First-principles data

CuAl (Cmcm, no. 63) by PBEsol → average volume per atom 13.4 Å3/atom; vs experiment: CuAl (C2/m): volume = 14.03 Å³/atom (diffraction)
Cs3RbRhO4 (Cm, no. 8), under +3.6% shear between [010] and [100] by r2SCAN → magnetization M 0.33 Bohr magnetons per atom
N (R-3c, no. 167) by PET-MAD-S 1.6+D3(BJ) (machine-learned potential) → average volume per atom 21.2 Å3/atom
CI4 (I-42m) by rVV10 → average electron effective mass 0.63 m_e
CdCr2VO6 (R3, no. 146), R3-ordered, unlike-pair fraction 38% by r2SCAN → maximum local spin moment 2.600 μ_B
Ni7AlGe2 (I4/mmm) by r2SCAN → average volume per atom 12.3 Å3/atom
Ru2IrO6 (P-3m1) by PBEsol → calculated bandgap 0.00 eV
RhBiSe (P213) by HSE06 → cell parameter a 6.292 Å, calculated density 10.42 g/cc, average nearest-neighbor distance 2.588 Å, d_min(Se–first shell) 2.541 Å, d_max from Se to its first coordination shell 2.727 Å; vs experiment: a = 6.283 Å, density = 10.47 g/cm³ (pyrite type, 298 K, ordered, X-ray density)
ScBi2AlGaN5 (Cm, no. 8), same cell size and shape as ScIn2AlGaN5 by r2SCAN → DOS near EF (about ±0.2 eV) 0.078 states/eV per atom
La3Y2AlO9 (P3m1, no. 156), same cell size and shape as La3Y2ScO9 by HSE06 → average nearest-neighbor distance 2.258 Å, average distance from the Al site to its 4 nearest neighbors 2.086 Å
Sr2Ca2MgCdP4 (Cm, no. 8), ε_[100] = +2%, uniaxial by r2SCAN → E_strained − E_unstrained 2.062 meV atom⁻¹, axial stress under uniaxial loading (tensile positive) 1.353 GPa
C10H14FeN4O12 (P-1), at 2 GPa by LDA → maximum local spin moment 3.587 μ_B
BaRuO3 (P21/m) by HSE06 → elastic Debye temperature θD 414.3 K
WCo4Al (F-43m, no. 216) by r2SCAN (remark: doubtful) → magnetization M 0.90 Bohr magnetons per atom
HfTiMo2O10 (P-1), +2.4% uniaxial strain along [001], other dimensions held by PBEsol → average electron effective mass 1.00 m_e
WAg2Ni2 (C2/m, no. 12) by OFR2 (remark: doubtful: it includes the strain energy of another functional's geometry) → formation enthalpy 0.34 eV per atom
V5CuCo4 (P4/mmm) by PET-OMat-S (machine-learned potential) → average volume per atom 11.9 Å3/atom
Zr4AsP3 (Pm-3m, no. 221) by r2SCAN → lowest q = 0 optical phonon frequency ν_opt (minus sign if imaginary) 95.68 cm⁻¹
beta-Ga2Se3 (Cc, no. 9), ε_[010] = +1%, uniaxial by PBEsol → average volume per atom 24.6 Å3/atom; vs experiment: unstrained Ga2Se3 (Cc): volume = 24.56 Å³/atom (diffraction)
Au3VTe4 (P-42m, no. 111) by optB88-vdW → DOS near EF (about ±0.2 eV) 0.292 states/eV per atom
AuCuS (Cmcm, no. 63) by optPBE-vdW → bulk modulus 56 GPa
Hf5FeZn4 (P4/mmm, no. 123) by LDA → mL (most magnetic element) 0.032 μ_B, isotropic Poisson ratio (VRH) 0.349, longitudinal sound velocity vl (polycrystalline) 4.124 km/s, polycrystalline transverse sound velocity 1.984 km/s, elastic Debye temperature θD 262.1 K
Sn3Mg2Se2Te3 (Immm, no. 71) by HSE06 → cell parameter a 4.210 Å, length of lattice vector b 6.194 Å, c-axis lattice parameter 21.38 Å, calculated density 5.632 g/cc, average nearest-neighbor distance 2.903 Å, d_min(Te–first shell) 2.994 Å
Cd3STe2 (Imm2, no. 44), (001)-plane biaxial strain: -3% by WC → average electron effective mass 0.07 m_e
Sc4SnSe3 (Cmmm, no. 65), (010) plane strained biaxially by -2.25%, remaining dimensions unchanged by r²SCAN+SOC → DOS near EF (about ±0.2 eV) 0.428 states/eV per atom
HfW2Si2C5 (R3m, no. 160) by PBEsol → calculated bandgap 0.00 eV
TiSnSSe3 (Cm, no. 8) by LDA (remark: doubtful: it includes the strain energy of another functional's geometry) → formation enthalpy -0.77 eV per atom
Hf3Fe (P4/mmm) by LDA → average volume per atom 17.4 Å3/atom
Ba2HgSe2F2 (P-4m2, no. 115) by SevenNet-0+D3(BJ) (machine-learned potential) → bulk modulus 44 GPa
PtSbSe (P3m1) by PBEsol → calculated density 10.28 g/cc, average nearest-neighbor distance 2.600 Å, cell parameter a 3.880 Å, c-axis lattice parameter 4.904 Å, smallest separation between any platinum atom and another atom 2.584 Å
YbOCl (R-3m, no. 166), uniaxial ε_[11-20] = -3%, ε⊥ = 0 by MS1 (remark: 4f levels left out) → directional harmonic mean hole mass ⟨1/mh*⟩⁻¹ 1.939 m_e
TiPt2Al5 (I4/mmm, no. 139), ε_[100] = +1.2%, uniaxial by r²SCAN+SOC → DOS near EF (about ±0.2 eV) 0.284 states/eV per atom